First-principles data

According to DFT-PBEsol, the (010) Y₂Al₃SnSi surface in Cm (6.2-Å-thick slab) has a DOS within ~0.2 eV of EF of 0.626 states/eV per atom.

According to DFT-PBE, neutral Be on the Si site (Be(Si)) in Be₂YNbSi₂ in P3̄m1 ((0001) biaxial strain ε = +2% (indexed on the ordered crystal's axes), 24 atoms per cell) has a DOS within ~0.4 eV of EF of 0.319 states/eV per atom.

According to DFT-HSE06, TiGeO₄ in P6₃mc has a theoretical Eg of 6.11 eV.

At the DFT-PBE level, the (100) Cu₂TlSe₂ surface in I4/mmm (3.8-Å-thick slab) shows a DOS within ~0.2 eV of EF of 0.321 states/eV per atom.

According to RPBE, P substituting for Se in PdTeSe in P3m1 (16.7% P) has a DOS within ~0.4 eV of EF of 0.430 states/eV per atom.

At the DFT-r2SCAN level, a (100) film of HfTiO4 (about 8 Å thick, with Se for the outermost O) shows a CBM depth below vacuum of 4.35 eV.

At the DFT-PBE level, the (110) surface of AuIn2 in Fm-3m (9.5 Å film) shows a DOS within ~0.2 eV of EF of 0.397 states/eV per atom.

According to DFT-r2SCAN, SnCSi22 in Amm2 has a hole effective mass (harmonic mean over directions) of 0.246 m_e and a formation energy referenced to the Pmm2 phases of SnSi₁₁ and CSi₁₁ of 2.460 meV atom⁻¹.

At the DFT-PBE level, a Cs-on-Ba substitution (Cs(Ba)) in Ba₂NaOsO₆ in Fm3̄m (site fraction 1/8) shows a largest local magnetic moment (spin contribution) of 0.000 Bohr magnetons.

According to DFT-r2SCAN, a Hg-on-Cd substitution (Hg(Cd)) (next to 2 S and 2 Te) in Cd₂Zn₄S₃Te₃ in Cm (site fraction 1/6) has a lattice constant a of 13.85 angstrom, a b of 4.182 angstrom, a lattice constant c of 11.82 angstrom, a mean distance between the dopant and its 4 nearest neighbours of 2.671 angstrom and a volumetric strain based on volume per atom of 0.074 %.

At the DFT-PBEsol level, ThPd₂H₂ in P6/mmm shows a mean atomic volume of 13.2 Å³/atom.

According to DFT-PBE, an ultrathin sheet of CrPt₃Se₈ (remark: not the ground state) has a total magnetic moment per atom of 0.19 μ_B/atom.

According to DFT-PBEsol, a thin film exposing the (100) face of FeCo₂Ni₂ (thickness: approx. 11 Å, indexing: ordered cell) has a theoretical Eg of 0.00 eV.

At the revPBE+D3(BJ) level, a neutral O vacancy defect (Vac(O)) in quartz (silicon dioxide) in P3₁21 (27-site supercell, μ_Si at the Si-rich limit) (remark: doubtful: it includes the strain energy of another functional's geometry) shows a formation enthalpy of 1.34 eV.

According to MACE-MPA-0 (machine-learned potential), antifluorite potassium sulphide has an E_f of -1.06 eV/atom. As measured, K2S (Fm-3m) has a formation enthalpy of -380.7 kJ/mol (298 K).

At the WC level, the (112̄0) B₃PAsSb surface in P3m1 (3.4-Å-thick slab) shows a VBM depth below vacuum of 5.25 eV.

According to DFT (LDA), an ultrathin sheet of 2H-tungsten disulphide in P6₃/mmc (3-layer slab) has a theoretical Eg of 1.17 eV. When WS2 (2H, P63/mmc) is measured, the optical gap is 1.99 eV (monolayer, film, photoluminescence).

At the DFT-r2SCAN level, a neutral H interstitial in C in Fd-3m (54-atom cell) (remark: doubtful) shows a total spin moment per cell of 1 Bohr magnetons.

According to DFT-PBEsol, Ge2BiSbSe5 in Cm has a formation energy referenced to the Cm phases of Ge₂Sb₂Se₅ and Ge₂Bi₂Se₅ of 2.141 meV atom⁻¹.

According to revPBE+D3(BJ), the (112̄0) AlBAs₂ surface in R3m (7.4-Å-thick slab) has a VBM depth below vacuum of 5.03 eV.

At the DFT-PBE level, vacancy-ordered double perovskite Cs2PbCl6 in Fm-3m shows a lattice constant a of 10.83 angstrom, a mass density of 3.587 g/cm3, an average nearest-neighbor distance of 2.853 angstrom and a shortest interatomic contact of 2.574 angstrom. Experiment gives Cs2PbCl6 (Fm-3m) a = 10.44 Å (K2PtCl6 type (J1_1)).

At the DFT-PBE level, the (001) cubic palladium diselenide surface (6.3-Å-thick slab) shows a DOS within ~0.2 eV of EF of 0.247 states/eV per atom.

According to DFT-PBEsol, LuNi₄As₂ in P4₂/mnm has a lattice constant a of 7.082 angstrom, a lattice constant c of 3.723 angstrom, a mass density of 9.955 g/cm3, an average nearest-neighbor distance of 2.421 angstrom and a shortest interatomic contact of 2.353 angstrom.

At the r²SCAN+SOC level, the (010) ScZrGa₂Ge₂ surface in Amm2 (5.8-Å-thick slab) shows a theoretical Eg of 0.00 eV.

At the DFT-PBEsol level, the (010) In₃PSb₂ surface in Imm2 (13.4-Å-thick slab) shows a VBM depth below vacuum of 4.57 eV.

According to DFT-r2SCAN, NiAg₂Cu₃ in C2/m has a DOS within ~0.2 eV of EF of 0.418 states/eV per atom.

According to PET-MAD-S 1.6 (machine-learned potential), the (001) rock salt hafnium monocarbide surface in Fm3̄m (4.7-Å-thick slab) has a surface energy γ of 1.88 J m-2. Experimentally, HfC (phase not stated) has a mean surface energy of 1.825 J/m² (1773 K, multiphase equilibrium).

According to PBE+D3(BJ), a neutral H interstitial in InGa7Se8 in P3m1 (48-atom cell, from the pure elements) (remark: doubtful) has a formation enthalpy of 1.81 eV.

According to PBE+D3, AgAuAs₂O₆ in C2/c has a theoretical Eg of 1.71 eV.

According to r²SCAN+D3(BJ), a neutral Li interstitial in zinc-blende GaAs in F-43m (32-atom cell, Ga-rich) (remark: doubtful: it includes the strain energy of another functional's geometry) has a formation enthalpy of 0.16 eV.

At the PBE+D3(BJ) level, BiSbSTe2 in C2/m shows a mean atomic volume of 30.7 Å³/atom.

According to LAK, a (001) slab of arsenopyrite (iron sulfarsenide) (10.7-Å-thick slab) (remark: doubtful) has an electron work function of 4.96 eV.